Calculated properties

HfPt₂Ga in #194, +0.75% biaxial strain parallel to (112̄0) | DFT-HSE06 | theoretical E_g: 0.00 eV
NaTlFe₂S₄ in #5 | PBEsol+SOC | net spin moment: 0.00 μB/atom
Ir₂Ag₅ in #12 | BLYP | average DOS within approximately ±0.2 eV of the Fermi level: 0.913 states/eV per atom
Au₃InSb in #187 | DFT-HSE06 | lowest optical-branch frequency at the BZ center (negative for an imaginary mode): -43.98 cm⁻¹
InGaTe₅ in #82 | DFT-PBEsol | polycrystalline longitudinal sound velocity: 2.665 km/s | isotropic aggregate V_S: 1.664 km/s | θ_D^el: 172.5 K
NaLa₂FeO₆ in #148 | DFT-HSE06 | lowest optical-branch frequency at the BZ center (negative for an imaginary mode): 84.96 cm⁻¹
TiMoSi₂ in #12, constrained to the TiNbSi₂ lattice | DFT-r2SCAN | average DOS within approximately ±0.2 eV of the Fermi level: 0.642 states/eV per atom | mean Fermi speed: 4.797 10⁵ m/s | polarization-averaged intraband plasma energy: 5.580 eV | (ρλ)_avg over directions: 8.895 10⁻¹⁶ Ω m²
rutile GeO2 in P42/mnm, +2% uniaxial strain along [001] | DFT-r2SCAN | average volume per atom: 9.4 Å³/atom [measured: unstrained GeO2 (P42/mnm): volume 9.20 Å³/atom (diffraction)]
Pt₃Cu in #139 | rSCAN | average volume per atom: 14.5 Å³/atom
Ni4Sn5Ge3 in P-43m | AM05 (remark: doubtful) | average DOS within approximately ±0.4 eV of the Fermi level: 0.371 states/eV per atom
CsCl-type IrGa in #221 | DFT-r2SCAN | polycrystalline shear modulus in the Voigt-Reuss-Hill approximation: 54.78 GPa | Young's modulus E in the Hill approximation: 153.0 GPa | elastic stiffness constant C11: 295.3 GPa | elastic stiffness constant C12: 221.5 GPa | elastic stiffness constant C44: 71.38 GPa | polycrystalline Poisson's ratio ν (Hill average): 0.396
strontium hafnate in #148, +2% biaxial strain parallel to (0001) | v2-sregTM | theoretical minimum direct band gap: 4.355 eV [measured: SrHfO3 (Pnma): band gap 6.1 eV (film, spectroscopic ellipsometry)]